Simulation summary

1. NiFe [No. 166]: r²SCAN electronic density of states near the Fermi level (within about 0.2 eV) 0.840 states/eV per atom, average vF 3.863 10⁵ m/s, spin polarization near EF -68.15 %, largest on-site spin moment 2.781 Bohr magnetons; vs measured: NiFe (alloy, Fm-3m): ordered moment 2.6 μB (for Fe, neutron diffuse scattering)
2. antiperovskite AlGd3C: revPBE electronic density of states near the Fermi level (within about 0.2 eV) 0.517 states/eV per atom, spin polarization near EF -25.79 %, largest on-site spin moment 7.209 Bohr magnetons
3. MnFeNi6 [P4/mmm]: revTPSS electronic density of states near the Fermi level (within about 0.2 eV) 0.629 states/eV per atom, spin polarization near EF -40.19 %, largest on-site spin moment 3.389 Bohr magnetons
4. CoFeB2 [No. 119]: revPBE electronic density of states near the Fermi level (within about 0.2 eV) 0.529 states/eV per atom, spin polarization near EF -44.31 %, largest on-site spin moment 1.523 Bohr magnetons
5. L12 Ru3Nb, at 2.5 GPa: GGA-PBE electronic density of states near the Fermi level (within about 0.2 eV) 1.071 states/eV per atom, average vF 5.064 10⁵ m/s
6. Sr2N [R-3m], +1% uniaxial strain along [0001], other dimensions held: GGA-PBEsol electronic density of states near the Fermi level (within about 0.2 eV) 0.322 states/eV per atom, average vF 4.657 10⁵ m/s, strain-induced change in total energy 0.343 meV atom⁻¹, axial stress under uniaxial loading (tensile positive) 0.432 GPa
7. AlSb [No. 166], at 2 GPa: PBEsol+D3(BJ) electronic density of states near the Fermi level (within about 0.2 eV) 0.497 states/eV per atom, average vF 14.34 10⁵ m/s
8. TiFe3N [Pm-3m]: GGA-PBEsol electronic density of states near the Fermi level (within about 0.2 eV) 0.792 states/eV per atom, spin polarization near EF 31.95 %, largest on-site spin moment 0.563 Bohr magnetons
9. TaGe [F-43m]: LAK electronic density of states near the Fermi level (within about 0.2 eV) 0.684 states/eV per atom, average vF 4.298 10⁵ m/s
10. Nb2AlC MAX phase [P63/mmc], at 3 GPa: r²SCAN electronic density of states near the Fermi level (within about 0.2 eV) 0.356 states/eV per atom
11. Pt2SbAs [P-6m2], +2% biaxial strain in the (0001) plane, other dimensions held: GGA-PBE (remark: doubtful: the average over energy may be far from the value at the Fermi level itself, and can even change the other way) electronic density of states near the Fermi level (within about 0.2 eV) 0.483 states/eV per atom
12. NbSSe, sheet, -1.5% uniaxial strain in its plane, at right angles to a shortest lattice vector: GGA-PBE electronic density of states near the Fermi level (within about 0.2 eV) 0.921 states/eV per atom, strain-induced change in total energy 1.832 meV atom⁻¹, σ2D (uniaxial, tensile positive) -1.245 N/m
13. MoZrSe5 [No. 107]: PW91 electronic density of states near the Fermi level (within about 0.2 eV) 0.634 states/eV per atom
14. Cu2AgNi [No. 160], +2% axial strain in the [0001] direction: GGA-PBE electronic density of states near the Fermi level (within about 0.2 eV) 0.581 states/eV per atom, average vF 5.125 10⁵ m/s, strain-induced change in total energy 2.657 meV atom⁻¹, axial stress under uniaxial loading (tensile positive) 3.277 GPa
15. NbS2 [No. 186]: DFT-LDA electronic density of states near the Fermi level (within about 0.2 eV) 0.561 states/eV per atom
16. Fe2O3 [No. 167], (0001)-plane biaxial strain: -3%: r²SCAN electronic density of states near the Fermi level (within about 0.2 eV) 0.308 states/eV per atom, spin polarization near EF -99.99 %, largest on-site spin moment 0.956 Bohr magnetons; vs measured: unstrained Fe2O3 (α, corundum, R-3c): ordered moment 5 μB (for Fe)